LaCoGe3 (I4mm): theory against experiment

Lattice constant c: calculated: revPBE+D3 9.778 Å; MS2 9.74 Å; r2SCAN+D4 9.819 Å; LDA 9.684 Å; PBEsol 9.777 Å; r2SCAN 9.846 Å; HSEsol 9.704 Å; HSE06+D3 9.641 Å; vdW-DF3-opt2 9.842 Å; r2SCAN0 9.758 Å; PBE0 9.808 Å; PBE 9.934 Å; HSE06 9.788 Å; PBE+D3 9.813 Å | measured: 9.872 Å (tetragonal BaNiSn3 type, 300 K, powder X-ray diffraction); 9.868 Å (diffraction)
Lattice constant a: calculated: r2SCANh 4.33 Å; BEEF-vdW 4.386 Å; r2SCAN 4.342 Å; HSEsol 4.284 Å; HSE06+D3 4.254 Å; PBE0 4.317 Å; HSE06 4.325 Å; PBE 4.366 Å; PBEsol 4.302 Å; vdW-DF3-opt2 4.341 Å; revPBE 4.39 Å; MS2 4.306 Å; LDA 4.268 Å; B3LYP 4.402 Å | measured: 4.351 Å (tetragonal BaNiSn3 type, 300 K, powder X-ray diffraction); 4.35 Å (diffraction)
Volume: calculated: PBEsol 18.11 Å³/atom; r2SCANh 18.36 Å³/atom; vdW-DF2 21.07 Å³/atom; BEEF-vdW 19.16 Å³/atom; MS-B86bl 18.34 Å³/atom; r2SCAN 18.57 Å³/atom; HSEsol 17.81 Å³/atom; PBE 18.93 Å³/atom; PBE0 18.28 Å³/atom; B3LYP 19.35 Å³/atom; HISS 18.07 Å³/atom; LDA 17.69 Å³/atom; HSE06 18.32 Å³/atom; BLYP 20.24 Å³/atom | measured: 18.67 Å³/atom (diffraction)
Band gap: calculated: HSE03 0.00 eV; mBEEF 0.00 eV; r2SCAN+rVV10 0.00 eV; PBE 0.00 eV; optPBE-vdW 0.00 eV; optB88-vdW 0.00 eV; LDA 0.00 eV; HSE06 0.00 eV; r2SCAN 0.00 eV; r2SCAN-L 0.00 eV; LDA (VWN) 0.00 eV; MS1 0.00 eV; PBEsol 0.00 eV; MS-B86bl 0.00 eV | measured: 0 eV (a metal, no gap)